DFT results

## rhombohedral HgSnF6 in No. 148
AM05 results
remark: without LO-TO splitting
highest zone-center phonon: 552 cm-1

## trigonal Nb3VZn2C2 in No. 156
hybrid DFT (HSE06) results
remark: doubtful: it includes the strain energy of another functional's geometry
formation energy: -0.46 eV/atom

## monoclinic NaZrO3 in No. 12
hybrid DFT (HSE06) results
formation energy: -2.56 eV/atom

## tetragonal CaZrCu2 in No. 123, on the lattice of CaZrIr2
HSEsol results
remark: doubtful
mean Fermi velocity: 4.154 10⁵ m/s

## tetragonal LiGaS2 in No. 115
TM results
formation energy: -1.08 eV/atom

## rhombohedral Fr4ZnSb2 in No. 166
HISS+SOC results
volume: 55.2 Å³/atom

## trigonal TaWSe3Te in No. 156
HSE06+D3(BJ) results
volume: 20.7 Å³/atom

## cubic ordered GaSb0.75P0.25 in No. 215, -3% uniaxial strain along [111]
LAK results
energy relative to the unstrained cell: 8.642 meV/atom
uniaxial stress, positive in tension: -3.376 GPa

## monoclinic BaPbHfZrO6 in No. 8
DFT-PBEsol results
mean electronic relative permittivity: 5.452
long-wavelength refractive index (mean over directions): 2.335

## L10 NiPd in No. 123
mBEEF results
remark: doubtful
magnetic moment: 0.00 μB/atom

## tetragonal Zr4AuCu in No. 97
EAM (force field) results
remark: without LO-TO splitting
highest zone-center phonon: 219 cm-1

## trigonal In2Ga2NSb3 in No. 156
HSEsol results
density of states within about 0.2 eV of the Fermi level: 0.110 states/eV per atom

## LuNbO4 in Cmcm
DFT (r2SCAN) results
volume: 15.6 Å³/atom

## rhombohedral HfZrCrMo3 in No. 160
hybrid DFT (HSE06) results
remark: doubtful: the average over energy may be far from the value at the Fermi level itself, and can even change the other way
density of states within about 0.2 eV of the Fermi level: 0.399 states/eV per atom

## monoclinic In2SnBi2 in No. 12, +0.5% biaxial strain in the (100) plane
PET-MAD-S 1.6 (machine-learned potential) results
remark: doubtful: it relaxed to a cell whose proportions differ from the given one's by over 8%
volume: 29.7 Å³/atom

## LaYPt2 in Amm2, +1.6% biaxial strain in the (001) plane
DFT (r2SCAN) results
longest distance from Y to its first shell of neighbours: 3.068 Å
strain normal to the (001) plane: -1.657 %

## cubic Zr3TiC in No. 221
SevenNet-l3i5 (machine-learned potential) results
volume: 19.3 Å³/atom

## orthorhombic SrGa2Te4 in No. 66
DFT (r2SCAN) results
lowest optical phonon at the zone centre (negative if imaginary): 33.04 cm⁻¹

## tetragonal Mg2YIr2 in No. 139
hybrid DFT (HSE06) results
computed band gap: 0.00 eV

## rhombohedral ordered Cd0.4Hg0.6Se in No. 160
HISS results
computed smallest direct gap: 0.704 eV

## tetragonal RbMg4SbBi2 in No. 123
SevenNet-l3i5 (machine-learned potential) results
formation energy: -0.36 eV/atom

## hexagonal CoTe in No. 194
DFT-PBEsol results
density: 9.272 g/cm³
mean distance to the nearest neighbour: 2.576 Å
lattice constant a: 3.851 Å
lattice constant c: 5.203 Å
mean distance from the Te site to its 6 nearest neighbours: 2.576 Å
measured: density = 8.77 g/cm³ (B8), a = 3.89 Å (hP4)

## InAl4P4Sb in R3m
GAM results
remark: doubtful
static dielectric constant: 11.2

## Cs2K2Cd4AsP3 in Cm, at 0.5 GPa
DFT (r2SCAN) results
remark: without LO-TO splitting
highest zone-center phonon: 300 cm-1

## trigonal BaMgPd2Cd2 in No. 164, on the lattice of BaMgPd2Zn2
DFT (r2SCAN) results
lowest optical phonon at the zone centre (negative if imaginary): 32.26 cm⁻¹

## trigonal Fe2Si in No. 164, +2.25% shear strain between [0001] and [11-20]
CHGNet 0.3.0 (machine-learned potential) results
remark: without LO-TO splitting
highest zone-center phonon: 263 cm-1

## anatase TiO2 in I41/amd
optB88-vdW results
volume: 11.6 Å³/atom
measured: volume = 11.17 Å³/atom (diffraction)

## rhombohedral ZnIn2Se4 in No. 160, on the lattice of ZnIn2S4
HSE06+D3(BJ) results
computed band gap: 1.24 eV
measured: unstrained ZnIn2Se4 (phase not stated): band gap = 1.82 eV (single crystal, photoelectric measurements)

## hexagonal Sr2Zn2GeSn in No. 187
SCAN+rVV10 results
formation energy: -0.60 eV/atom

## monoclinic Li3AsSe3S in No. 8
rev-vdW-DF2 results
lowest optical phonon at the zone centre (negative if imaginary): 49.63 cm⁻¹

## tetragonal Fr2ZnF5 in No. 123
DFT (r2SCAN) results
lowest optical phonon at the zone centre (negative if imaginary): 44.33 cm⁻¹

## dhcp Pd, +0.8% uniaxial strain along [11-20]
MACE-MPA-0 (machine-learned potential) results
energy relative to the unstrained cell: 0.360 meV/atom
uniaxial stress, positive in tension: 0.900 GPa